Simulation summary

Compound	Space group	Case	Theory	Remark	Result	observed
3R delafossite YCuO2	-	-	DFT (r2SCAN)	-	density 5.00 g/cm³; cohesive energy 6.02 eV/atom	-
NaAl3Ti2O9	#148	-	hybrid DFT (HSE06)	-	calculated band gap 5.0 eV	-
wurtzite aluminum phosphide	#186	-	DFT (r2SCAN)	-	electronic permittivity by r2SCAN 7.37	AlP (F-43m): electronic permittivity 7.54
H3CO–Si–O–Si–SH dimers at +1.5% strain	-	-	VASP (PBE, half hole)	-	O 1s shift 0.06 eV; Si 2p shift of the right atom 1.32 eV	-
MoRuAs2	P21/m	-	DFT (r2SCAN)	-	formation energy -0.2 eV per atom	-
AlN grown in a hydrogen ambient (10^−1 bar, 1150 °C, anion share 1) with Mg at a doping level of 10^16.5 cm⁻³ and given a post-growth anneal at 800 °C	-	-	our DFT code (r²SCAN)	hydrogen from H2 or its compound with the anion, whichever gives it the lower chemical potential	Fermi level at 300 K 0.265 eV	-
MgB2H2F6	P-3	gap: HSE06, wavelength: 589, thickness: 500	r²SCAN with independent particles and HSE06's gap	-	electronic permittivity by independent particles 1.81	-
InTe2	#166	-	r²SCAN+rVV10	-	formation energy -0.2 eV per atom	-